NbSF2 (P4/mmm), -3% (001) biaxial strain
functional: DFT-PBEsol
out-of-plane strain ε⊥ for the (001) orientation: 0.364 %

BaCuF4 (Cmc21), -1% uniaxial strain along [100]
functional: DFT-PBE
calculated E_gap: 0.00 eV

MgZn3Se2Te2 (Pm)
functional: MACE-MPA-0 (machine-learned potential)
remark: without LO-TO splitting
highest optical phonon frequency at Γ: 272 cm⁻¹

B2 TiAu
functional: DFT (LDA)
net magnetization: 0.06 μ_B/atom

Hf2Ru2AsP (P-6), -2% (0001) biaxial strain
functional: SevenNet-0 (machine-learned potential)
mean atomic volume: 15.7 Å³ per atom

Ti3Nb2C2N3 (Imm2), -2.25% (001) biaxial strain
functional: DFT (r2SCAN)
density of electronic states g(E) within roughly 0.2 eV on either side of the Fermi level: 0.391 states/eV per atom
E(ε) − E(0): 19.92 meV per atom
avg. in-plane stress (+ = tension): -13.90 GPa

Au (gold)
functional: DFT-PBEsol
density of electronic states g(E) within roughly 0.2 eV on either side of the Fermi level: 0.284 states/eV per atom
average vF: 13.36 10⁵ m/s

TaNbSe5 (Pm)
functional: DFT-PBEsol
density of electronic states g(E) within roughly 0.2 eV on either side of the Fermi level: 0.605 states/eV per atom

Ti2CSn MAX phase
functional: DFT (r2SCAN)
a: 3.169 Å
unit-cell edge length c: 13.72 Å
mass density: 6.301 g/cm3
mean nearest-neighbor separation: 2.344 Å
distance from tin to the closest atom in its first coordination shell: 2.952 Å
distance from tin to the furthest atom in its first coordination sphere: 3.169 Å
experiment: a = 3.164, c = 13.69 Å (211 MAX phase, hexagonal, powder, 300 K, synchrotron XRD), density 6.36 g/cm³

Al2Se3 (aluminum selenide) (R3), +2.25% (0001) biaxial strain
functional: SevenNet-0 (machine-learned potential)
E(ε) − E(0): 4.625 meV per atom
avg. in-plane stress (+ = tension): 1.217 GPa

Ba2ZrSnO6 (P4/mmm), -2.4% biaxial strain in the (001) plane
functional: DFT-PBEsol
out-of-plane strain ε⊥ for the (001) orientation: 1.440 %

PbGa2H2 (P-3m1)
functional: DFT-PBEsol
mean atomic volume: 15.0 Å³ per atom

Mn3VGeO7 (P63)
functional: PBE+U
calculated band gap on the k-point mesh, which may exceed the true gap (0 if below 0.1 eV): 1.34 eV

CdIn2S4 (Aem2)
functional: PET-OMat-S (machine-learned potential)
E_form: -0.59 eV/atom

PtNi2 (Immm), -1% uniaxial deformation along [100]
functional: optB86b-vdW
density of electronic states g(E) within roughly 0.2 eV on either side of the Fermi level: 1.519 states/eV per atom
average vF: 2.674 10⁵ m/s
spin polarization near the Fermi level: -66.68 %
highest spin moment of any atom: 0.666 μ_B

TiSe (titanium monoselenide) (P63/mmc)
functional: DFT-PBEsol
E_form: -1.20 eV/atom
experiment: TiSe (phase not stated): formation enthalpy -222 kJ/mol (298.15 K, provisional value, uncertainty 42 kJ/mol, phase homogeneity range uncertain, calorimetry)

CaCuO2 (P4/mmm)
functional: DFT (r2SCAN)
density of electronic states g(E) within roughly 0.2 eV on either side of the Fermi level: 0.174 states/eV per atom
average vF: 6.798 10⁵ m/s

Mn5FeGe2 (Amm2)
functional: DFT (LDA)
mean atomic volume: 11.1 Å³ per atom

ZnMn5Ir2 (Amm2), on the lattice of MgMn5Ir2
functional: LAK
density of electronic states g(E) within roughly 0.2 eV on either side of the Fermi level: 0.723 states/eV per atom
spin polarization near the Fermi level: -9.00 %
highest spin moment of any atom: 3.806 μ_B

Zr5HfCN5 (P3m1), -1.5% uniaxial deformation along [1-100]
functional: DFT-PBEsol
mean atomic volume: 11.8 Å³ per atom

Ga3B3N5As (Cm), +0.8% uniaxial deformation along [100]
functional: DFT-PBEsol
electron effective mass: 0.39 mₑ

C15 CaAl2 (Fd-3m), under 2 GPa pressure
functional: DFT-PBEsol
a: 7.866 Å
mass density: 2.567 g/cm3
mean nearest-neighbor separation: 2.941 Å
distance from aluminum to the closest atom in its first coordination shell: 2.781 Å
distance from aluminum to the furthest atom in its first coordination sphere: 2.781 Å
(V − V0)/V0: -3.107 %
experiment: CaAl2 (C15, Fd-3m) at ambient pressure: a = 8 Å; CaAl2 (Fd-3m) at ambient pressure: density 2.405 g/cm³ (X-ray density)

PbGeO2 (Cm), at 2 GPa
functional: rev-vdW-DF2
mean atomic volume: 16.5 Å³ per atom

Li2AgSn (F-43m)
functional: DFT-PBE
remark: without LO-TO splitting
highest optical phonon frequency at Γ: 322 cm⁻¹